crystal & symmetry & system & method & remark & result & expt. \\
\hline
Ga6N4PAs & P3m1 & - & LDA (VWN) & - & calculated Eg 0.00 eV & - \\
V4InSnC2 & P-6m2, No. 187 & - & r²SCAN & - & D_calc 7.205 g/cc; average nearest-neighbor distance 2.247 Å; a-axis length 3.048 Å; c lattice constant 13.21 Å; mean bond length between the In site and its 12 nearest neighbours 2.979 Å & - \\
TiMnSb & P4/nmm, No. 129 & - & HISS+SOC & - & lowest zone-center optical phonon frequency (negative if imaginary) 122.9 1/cm & - \\
KNaTeBr6 & P312, No. 149 & -0.5% uniaxial deformation along [11-20] & r²SCAN & - & c lattice constant 7.029 Å; D_calc 3.375 g/cc; average nearest-neighbor distance 2.815 Å; distance from bromine to the closest atom in its first coordination shell 2.728 Å; longest Br bond length in the first coordination shell 3.307 Å; strain averaged over the two transverse directions 0.211 % & - \\
YSc3Zn4 & P4/mmm, No. 123 & - & SevenNet-0 (machine-learned potential) & - & incompressibility 69 GPa & - \\
Ti2W & I4/mmm, No. 139 & - & r²SCAN & - & elastic stiffness coefficient c13 112.3 GPa; elastic stiffness coefficient c33 174.8 GPa; elastic stiffness coefficient c44 25.67 GPa; νH 0.374; longitudinal wave velocity of the polycrystalline aggregate 4.630 km s⁻¹; S-wave velocity of the polycrystalline material 2.078 km s⁻¹ & - \\
Sr6Se3TeS2 & C2/m, No. 12 & with the lattice vectors of Ba6Se3TeS2 & r²SCAN & - & lowest zone-center optical phonon frequency (negative if imaginary) 21.29 1/cm & - \\
Cd2MgZn3Se6 & P1 & - & LDA & - & electron effective mass m* 0.09 m_0 & - \\
NaLiCdO2 & C2/m, No. 12 & (001)-plane biaxial strain: +0.75% & GW (G₀W₀@r2SCAN) & - & calculated smallest valence-to-conduction band gap at the same k-point 2.621 eV & - \\
zinc-blende BP & F-43m, No. 216 & +2% uniaxial deformation along [110] & PET-MAD-S 1.6 (machine-learned potential) & - & energy relative to the unstrained structure 5.336 meV per atom; σ (uniaxial, tension positive) 7.131 GPa & - \\
TaAu2 & P6/mmm, No. 191 & - & PET-OMAD-S (machine-learned potential) & - & elastic stiffness coefficient c44 50.55 GPa; νH 0.345; longitudinal wave velocity of the polycrystalline aggregate 4.040 km s⁻¹; S-wave velocity of the polycrystalline material 1.963 km s⁻¹; θD^el 256.8 K & - \\
TiAlC2 & P4/mmm & on the lattice of HfAlC2 & r²SCAN & - & mean density of states in a window of roughly ±0.2 eV centred on EF 0.555 states/eV per atom; average Fermi velocity 4.307 10⁵ m/s; Drude plasma energy ħω_p averaged over directions 5.235 eV; Drude ħω_p (ab-plane component) 5.038 eV; Drude ħω_p (c-axis component) 5.608 eV; mean ρ0 × λ over crystal directions 8.548 10⁻¹⁶ Ω m² & - \\
IrPt2Al2 & P-3m1, No. 164 & - & HSE06 & - & calculated Eg 0.00 eV & - \\
Hf2SnSb3 & P-4m2, No. 115 & (100)-plane biaxial strain: +0.75% & PET-OMAD-S (machine-learned potential) & - & cell volume per atom 23.4 Å^3/atom & - \\
TaW5 & Cmmm & -1.2% uniaxial strain along [001] & r²SCAN & - & cell volume per atom 16.1 Å^3/atom & - \\
CdPo & F-43m & - & r²SCAN & without LO-TO splitting & highest Γ-point phonon frequency 119 1/cm & - \\
AlSe & R3m & - & r2SCAN+D3(BJ) & - & D_calc 3.540 g/cc; average nearest-neighbor distance 2.442 Å; a-axis length 3.739 Å; c lattice constant 24.62 Å; mean bond length between the Al site and its 4 nearest neighbours 2.474 Å & - \\
AcHgO6I & P312, No. 149 & (0001)-plane biaxial strain: -3% & r2SCAN+D3(BJ) & - & cell volume per atom 15.2 Å^3/atom & - \\
hexagonal GaP & - & (10-10)-plane biaxial strain: +1.5% & r2SCAN+D3(BJ)-ATM & - & ε(0) 11.3 & unstrained GaP (zincblende, F-43m): static permittivity 11.1 (300 K) \\
ZnSiO3 & Pm-3m, No. 221 & - & HSE06 & - & E_f -1.83 eV per atom & ZnSiO3 (phase not stated): formation enthalpy -1262 kJ/mol \\
Cs2KInBr4 & P2/m & at 1.5 GPa & PBEsol & - & cell volume per atom 37.1 Å^3/atom & - \\
BaZnO2 & Cmcm, No. 63 & (010)-plane biaxial strain: +2% & PBEsol+D3(BJ) & - & cell volume per atom 15.3 Å^3/atom & unstrained BaZnO2 (P3121): volume 17.00 Å³/atom (diffraction) \\
MgZn2AsClI2 & Pm & - & PET-OMAD-S+D3(BJ) (machine-learned potential) & - & cell volume per atom 27.6 Å^3/atom & - \\
SrCdO2 & R-3m, No. 166 & - & SevenNet-l3i5 (machine-learned potential) & - & cell volume per atom 15.5 Å^3/atom & - \\